First-principles data

GGA-PBEsol run on NiTiCl6 (R3), sheet, 2 layers finished: magnetization M = 0.25 Bohr magnetons per atom
DFT-LDA run on Ta2PdS6 (C2/m) (remark: doubtful: it includes the strain energy of another functional's geometry) finished: ΔHf = -1.10 eV/atom
GGA-PBEsol run on fluorite CaF₂, O substitutional on F (O_F), 1 in 16 finished: net spin magnetisation per cell = 1 μB
HSE run on SnZrS₄ (P2/m, no. 10), free-standing 2D crystal, 2 layers finished: calculated bandgap = 1.03 eV
rev-vdW-DF2 run on Fe2SSe (P4mm), sheet, 3 layers (remark: doubtful) finished: average nearest-neighbor distance = 2.194 Å, vertical height h between the lowest and highest atoms = 13.05 Å, mean interlayer d-spacing = 5.220 Å
PET-OMAD-S (machine-learned potential) run on Hf3C2N (Immm) finished: mean atomic volume = 12.0 A^3/atom
GGA-PBEsol run on InCuO₂ (P3m1, no. 156), (11-20) facet, 5.2 Å film finished: work function φ = 4.71 eV
GGA-PBEsol run on Sc2YN3 (P-3m1), neutral Sc-on-Y antisite, 24-atom cell finished: N(E) within ~0.4 eV of EF = 0.040 states/eV per atom
DFT-LDA run on Al₅W (P6₃22, no. 182), (10-10) facet, 12.8 Å film finished: work function φ = 4.31 eV
GGA-PBEsol run on C15 Ir₂Sc, Gd substitutional on Sc (Gd_Sc), 1 in 8 finished: N(E) within ~0.4 eV of EF = 0.768 states/eV per atom, spin polarisation near the Fermi level = -0.42 %, net spin magnetisation per cell = 7.029 μB, maximum local spin moment = 6.782 μB
PET-OMAD-S (machine-learned potential) run on SnCdCu₂TeS₃ (Cm, no. 8) finished: enthalpy of mixing ΔH_mix from the I-42m end members Cu₂CdSnTe₄ and Cu₂CdSnS₄ = 19.44 meV atom⁻¹
SevenNet-l3i5 (machine-learned potential) run on ScCd3 (P63/mmc) finished: mean atomic volume = 21.8 A^3/atom [lab value: volume 21.05 Å³/atom (diffraction)]